{"formula": "ZrGeSi2O8", "sg": "P3m1", "xc": "revTPSS", "remark": "doubtful: it includes the strain energy of another functional's geometry", "ΔHf [eV atom⁻¹]": -2.6}
{"formula": "WTi3O8", "sg": "Cm", "xc": "MACE-MPA-0 (machine-learned potential)", "remark": "without LO-TO splitting", "top zone-centre optical mode [cm-1]": 653}
{"formula": "orthorhombic MgSiN2", "case": "ε_biax = -1% in the (010) plane", "xc": "RPBE", "calculated minimum direct energy gap [eV]": 4.705, "experiment": "MgSiN2 (Pna21): smallest direct gap = 6.35 eV (film, optical transmittance)"}
{"formula": "GaAlO3", "sg": "R3", "xc": "DFT (PBE)", "remark": "doubtful: it includes the strain energy of another functional's geometry", "ΔHf [eV atom⁻¹]": -2.3}
{"formula": "monoclinic LiYO2", "xc": "DFT (PBE)", "remark": "doubtful", "harmonic average of the effective mass of holes over crystal directions [mₑ]": 1.453}
{"formula": "Tl2MnCoBr6", "sg": "P-3m1", "xc": "DFT (PBE)", "lattice constant a [Å]": 7.467, "lattice parameter c [Å]": 6.344, "density ρ [g/cm^3]": 5.432, "avg. NN distance rNN [Å]": 2.783, "shortest Tl–neighbor distance in the first coordination shell [Å]": 3.484, "d_max from Tl to its first coordination shell [Å]": 3.752}
{"formula": "FeSe2", "sg": "Pnnm", "case": "keeping the FeTe2 lattice", "xc": "DFT (PBEsol)", "magnetic moment [Bohr magnetons per atom]": 0.5}
{"formula": "hexagonal YAlO3", "xc": "rSCAN", "remark": "doubtful: it includes the strain energy of another functional's geometry", "relative energy vs. the Pm-3m polymorph [meV atom⁻¹]": -6.39}
{"formula": "MgZn5O6", "sg": "P-4m2", "case": "-0.75% uniaxial strain along [100]", "xc": "DFT (PBE)", "V/N [Å^3/atom]": 12}
{"formula": "CdI2-type FeBr2", "sg": "P-3m1", "case": "+2% axial strain in the [11-20] direction", "xc": "r²SCAN+rVV10", "calculated energy gap [eV]": 0.0}
{"formula": "CdZnSe2", "sg": "P3m1", "case": "ε_biax = +0.5% in the (0001) plane", "xc": "WC", "V/N [Å^3/atom]": 26}
{"formula": "alpha-W", "xc": "DFT (PBE)", "stiffness matrix element C44 [GPa]": 143.2, "ν (Hill average)": 0.290, "polycrystalline longitudinal elastic wave velocity vl [km s⁻¹]": 5.161, "transverse sound velocity vt of the polycrystalline aggregate [km s⁻¹]": 2.806, "Debye characteristic temperature from elastic data [K]": 368.6, "experiment": "C44 = 160.72 GPa (bcc, single crystal, 300 K, adiabatic), Poisson's ratio = 0.28 (bcc), longitudinal speed of sound = 5.41 km/s (bulk (plate) velocity, drawn), transverse speed of sound = 2.86 km/s (298 K), Debye temperature = 400 K (compiled low-temperature limit)"}
{"formula": "WO3", "sg": "Cmcm", "case": "-1% uniaxial strain along [100]", "xc": "DFT (PBE)", "lowest optical-branch frequency at the BZ center (negative for an imaginary mode) [cm-1]": 67.32}
{"formula": "WAsBi", "sg": "Pmn2_1", "xc": "PET-OMAD-S (machine-learned potential)", "GH [GPa]": 55.30, "Hill-averaged Young's modulus [GPa]": 142.2}
{"formula": "Sr2LaIrO6", "sg": "R-3", "case": "keeping the Ba2LaIrO6 lattice", "xc": "DFT (PBE)", "density of states within about 0.2 eV of the Fermi energy [states/eV per atom]": 0.398, "spin polarization ratio near the Fermi energy [%]": -93.97, "largest local magnetic moment (spin contribution) [Bohr magnetons]": 1.158}
{"formula": "YGaAl2N4", "sg": "P-42m", "case": "+1.8% shear strain between [110] and [001]", "xc": "RPBE", "electron band mass [mₑ]": 0.24}